Simulation summary

In experiments on Li2MoO4 (R-3), the volume is 13.49 Å³/atom (150 K, diffraction). spinel lithium orthomolybdate was studied in GGA-PBE, where its average volume per atom equals 11.0 A^3/atom.
MnTcO4 (P2/c) was studied in r²SCAN, where its average volume per atom equals 9.9 A^3/atom.
Within r2SCAN+rVV10, Cs2SiH2Br4 (I4/mmm) is found to have a net magnetization of 0.00 μB per atom.
Within r2SCAN+D4, SeIBr (Pna21) is found to have an average volume per atom of 36.8 A^3/atom.
Within HSE, YP5 (yttrium pentaphosphide) (P21/m) is found to have a calculated minimum direct energy gap of 1.36 eV.
Within GGA-PBE, Sc2Cu2Be15 (C2/m) is found to have a ΔE_f of -0.17 eV per atom.
Measurements on UAsTe (I4/mmm) find a saturation moment per atom of 0.43 μB (magnetization). Within GGA-PBE, UAsTe (P4/nmm) is found to have a net magnetization of 0.80 μB per atom.
Li2BaS2 (P-3m1) was studied in r2SCAN+rVV10, where its density ρ equals 3.18 g/cc, its decomposition energy (negative if stable) equals 52 meV per atom and its atomization energy per atom equals 4.15 eV per atom.
La2Co (P-3m1) was studied in r²SCAN, where its net magnetization equals 0.65 μB per atom.
SeBr2 (selenium(II) bromide) (R-3) was studied in r2SCAN+D4, where its average volume per atom equals 33.0 A^3/atom.
Within HSE, Ar2LaInF6 (Fm-3m) is found to have a ΔE_f of -2.72 eV per atom.
chalcopyrite copper aluminium ditelluride was studied in a fit to the RPA's screening (on r2SCAN's bands), where its reciprocal screening length equals 1.18 Å⁻¹.